formula & symmetry & case & theory & remark & result & expt. \\
\hline
HfZr3N4 & Pm-3m & - & GGA-PBEsol & - & density of states within about 0.4 eV of the Fermi level 0.317 states/eV per atom; shear modulus (Hill average) 165.0 GPa; Young's modulus (Hill average) 412.7 GPa; highest zone-centre vibration of the computed cell 512.8 cm⁻¹; energy of mixing from ZrN and HfN in the Fm-3m structure 2.157 meV/atom; Poisson's ratio (Hill average) 0.251 & - \\
L12 YPt3 & Pm-3m, No. 221 & - & GGA-PBE & doubtful & density of states within about 0.2 eV of the Fermi level 0.728 states/eV per atom & - \\
fluorite-type silica & - & - & r²SCAN+D4 & doubtful: it includes the strain energy of another functional's geometry & energy relative to the rutile structure 1205 meV/atom & - \\
antifluorite sodium selenide & Fm-3m, No. 225 & -1% (110) biaxial strain & GGA-PBEsol & - & shear modulus (Hill average) 15.43 GPa; Young's modulus (Hill average) 38.78 GPa; energy relative to the unstrained cell 0.845 meV/atom; mean in-plane stress, positive in tension -0.516 GPa; Poisson's ratio (Hill average) 0.257 & - \\
VWGe4 & P4/mmm, No. 123 & - & MACE-MPA-0 (machine-learned potential) & - & volume 15.2 Å³ per atom & - \\
halite (sodium chloride) & - & - & GGA-PBEsol & - & mean lattice thermal conductivity at 300 K 5.311 W/(m K); mean lattice thermal conductivity at 300 K with a single isotope of each element 5.413 W/(m K) & thermal conductivity 7 W/(m K) (rock salt, 298 K) \\
LaAl2Ge2 & P-3m1, No. 164 & - & r²SCAN & - & density of states within about 0.2 eV of the Fermi level 0.349 states/eV per atom; Drude plasma energy (mean over directions) 4.365 eV; Drude plasma energy (in the basal plane) 5.183 eV; resistivity times mean free path, ρλ (mean over directions) 18.59 10⁻¹⁶ Ω m²; resistivity times mean free path, ρλ (in the basal plane) 13.52 10⁻¹⁶ Ω m² & - \\
hcp cadmium & - & - & PET-OMat-S (machine-learned potential) & - & lowest optical phonon at the zone centre (negative if imaginary) 35.01 cm⁻¹ & - \\
delafossite CuInO2 & R-3m & - & GGA-PBEsol & - & density 6.380 g/cm³; mean distance to the nearest neighbour 1.915 Å; lattice constant a 3.310 Å; lattice constant c 17.31 Å; mean distance from the In site to its 6 nearest neighbours 2.186 Å & a = 3.29, c = 17.39 Å (3-layer polytype, powder) \\
hexagonal cadmium telluride & - & - & Stillinger-Weber (force field) & - & elastic Debye temperature 165.8 K & CdTe (cubic, F-43m): Debye temperature 160 K \\
silver subfluoride (Ag2F) & - & - & GGA-PBEsol & - & volume 14.3 Å³ per atom & volume 14.56 Å³/atom (diffraction) \\
ordered Cd0.5Zn0.5Te & P3m1, No. 156 & - & PET-OMAD-S (machine-learned potential) & without LO-TO splitting & top optical phonon 176 cm⁻¹ & - \\
LiZnP (lithium zinc phosphide) & F-43m, No. 216 & pressure: 3 GPa & r²SCAN & - & calculated smallest direct gap 2.396 eV & - \\
La2Se2S & P-3m1, No. 164 & - & GGA-PBEsol & doubtful: it relaxed to a cell whose proportions differ from the given one's by over 8% & calculated band gap 1.50 eV & - \\
cubic boron arsenide & F-43m, No. 216 & - & PBEsol on HSE06 bands + SOC & - & electron mobility at 300 K (mean over directions) 1346 cm²/(V s); electron mobility at 300 K (along the stress) 1346 cm²/(V s); electron mobility at 300 K (across the stress, on average) 1346 cm²/(V s); hole mobility at 300 K (mean over directions) 2125 cm²/(V s); hole mobility at 300 K (along the stress) 2125 cm²/(V s); hole mobility at 300 K (across the stress, on average) 2125 cm²/(V s) & - \\
TaW3 & Pm-3m & on the lattice of TaCo3 & r²SCAN & - & density of states within about 0.2 eV of the Fermi level 0.938 states/eV per atom; mean Fermi velocity 5.165 10⁵ m/s & - \\
Hf3ZrN4 & P-6m2 & - & r²SCAN & - & elastic constant C44 128.4 GPa; Poisson's ratio (Hill average) 0.241; longitudinal speed of sound in a polycrystal 6.426 km/s; transverse speed of sound in a polycrystal 3.751 km/s; elastic Debye temperature 545.2 K & - \\
half-Heusler titanium nickel tin & - & - & GGA-PBEsol & without LO-TO splitting & top optical phonon 254 cm⁻¹ & highest zone-centre phonon 255 cm⁻¹ (Raman spectroscopy) \\
A15 Nb3Ga & - & - & GGA-PBE & - & density of states within about 0.2 eV of the Fermi level 1.535 states/eV per atom & - \\
Cu2RhAg & P3m1 & - & r²SCAN & - & volume 13.6 Å³ per atom & - \\
graphite (carbon) & P6_3/mmc, No. 194 & under uniaxial strain of -1.5% in the [11-20] direction & LDA & - & energy relative to the unstrained cell 6.401 meV/atom; uniaxial stress, positive in tension -16.05 GPa & - \\
half-Heusler ScPdSb & F-43m, No. 216 & - & HSE & - & calculated smallest direct gap 1.540 eV & - \\
cubic lithium iodide & - & +0.75% (001) biaxial strain & GW (G0W0 from PBE) & - & calculated smallest direct gap 6.042 eV & unstrained LiI (rock salt, Fm-3m): band gap 6.1 eV (mostly low-temperature values) \\
ordered Sn0.25Si0.75 & P3m1, No. 156 & - & PET-MAD-S 1.6 (machine-learned potential) & - & volume 23.6 Å³ per atom & - \\